| Crystal | Space group | System | expt. | Method | Remark | Result |
|---|---|---|---|---|---|---|
| α-PbO2 | Pbcn | Y substituting for Pb, 1 in 8 | - | DFT (PBEsol) | - | net spin magnetic moment per cell 1 Bohr magnetons; largest local spin magnetic moment μ_spin 0.113 Bohr magnetons |
| CaY3Zr2N6 | C2/m, #12 | - | - | HSE12s | - | D(E) averaged from about 0.4 eV below to about 0.4 eV above EF 0.129 states/eV per atom |
| TiRh2Al3 | - | (110) slab, thickness ≈ 8 Å, indices referred to the ordered cell, Ru substituted for the outermost Al | - | PBEsol+DMFT | - | calculated energy gap 0.0 eV |
| HfTiIr4Ga2 | Cmmm, #65 | - | - | r2SCAN+SOC | - | D(E) averaged from about 0.4 eV below to about 0.4 eV above EF 0.260 states/eV per atom; mixing energy relative to TiIr2Ga and HfIr2Ga in the I4/mmm structure 8.536 meV per atom |
| La5Co2Te | Fmmm, #69 | point defect I_Te, 1 of 4 replaced | - | M11-L | doubtful: the cells may differ in a second way, such as a distortion that only some of them made, so their differences needn't come from the stated change | D(E) averaged from about 0.4 eV below to about 0.4 eV above EF 0.945 states/eV per atom |
| AuAl8 | I4/mmm, #139 | (110) surface plane, t_film = 12.0 Å | - | DFT (PBEsol) | - | mean nearest-neighbour distance 2.807 Å; separation of the film's two opposite outermost atomic planes 10.32 Å; shortest interatomic distance d_min 2.786 Å |
| Sc2O | I41/amd | (001) surface, 12.0 Å film | - | DFT (PBEsol) | - | γ_surf 1.2 J m⁻² |
| MgSO4 | I41/amd | (110) surface, 4.7 Å film | - | DFT (r2SCAN) | - | γ_surf 0.5 J m⁻² |
| La3SO3 | R-3 | - | - | B3LYP | - | calculated energy gap 1.3 eV |
| Ruddlesden-Popper strontium orthotitanate | - | point defect Cd_Ti, 1 of 5 replaced | undoped Sr2TiO4 (I4/mmm): band gap 3.5 eV (powder, UV-Vis against BaSO4) | hybrid DFT (HSE06) | - | calculated largest energy gap near the Fermi level 2.505 eV; calculated occupied-unoccupied gap 0.756 eV; net spin magnetic moment per cell 2 Bohr magnetons; largest local spin magnetic moment μ_spin 0.337 Bohr magnetons |
| NbSiC2 | Pmn21, #31 | (100) surface plane, t_film = 4.8 Å | - | MVS | - | workfunction 4.3 eV |
| Rb2NbCl6 | Fm-3m, #225 | neutral point defect He_i, 36-atom host supercell | - | DFT (r2SCAN) | - | D(E) averaged from about 0.4 eV below to about 0.4 eV above EF 0.785 states/eV per atom |
| PbTe2 | Pa-3 | - | - | DFT (r2SCAN) | - | unit-cell parameter a 7.744 Å |
| A15 Ta3Sn | - | point defect Bi_Ta, 1 of 24 replaced | - | optB88-vdW | - | D(E) averaged from about 0.4 eV below to about 0.4 eV above EF 0.802 states/eV per atom |
| YScGe2 | Pmc21, #26 | (010) surface plane, t_film = 5.6 Å | - | BLYP | - | workfunction 3.1 eV |
| Cu3BiO4 | Pm-3n, #223 | point defect S_O, 1 of 16 replaced | - | DFT (PBEsol) | - | substitution energy E_sub 1.8 eV |
| delafossite CuAlO2 | R-3m | Rh substituting for Al, 1 in 7 | - | DFT (PBEsol) | - | substitution energy E_sub 5.8 eV |
| CaMg3Cu3 | P63/m, #176 | (0001) surface plane, t_film = 6.3 Å | - | r2SCAN+D3(BJ)-ATM | - | calculated energy gap 0.0 eV |
| TiW3 | R-3m | (0001) surface, 4.6 Å film | - | DFT (PBEsol) | - | workfunction 3.7 eV |
| ZrRhAl2 | P4/mmm, #123 | neutral point defect Zr_i, 32-atom host supercell | - | DFT (r2SCAN) | - | largest host-atom relaxation distance 2.080 Å |
| CrAu8Ag2 | P-1, #2 | - | - | DFT (PBEsol) | not the ground state | polycrystalline longitudinal elastic wave velocity vl 3.501 km s⁻¹; polycrystalline transverse sound velocity 1.452 km s⁻¹; Debye temperature from elastic constants 191.2 K |
| IrPdGe2 | Pmn21, #31 | (010) surface plane, t_film = 11.1 Å | - | DFT (r2SCAN) | - | mean nearest-neighbour distance 2.473 Å; separation of the film's two opposite outermost atomic planes 10.44 Å; shortest interatomic distance d_min 2.392 Å |
| Ti3AlC | R-3m, #166 | point defect W_Al, 1 of 7 replaced | - | DFT (PBEsol) | - | D(E) averaged from about 0.4 eV below to about 0.4 eV above EF 0.602 states/eV per atom |
| Co5PdNi6 | Cmmm, #65 | neutral point defect V_Co (site 2 of 3), 36-atom supercell, elemental reference states | - | DFT (r2SCAN) | - | formation enthalpy 1.7 eV |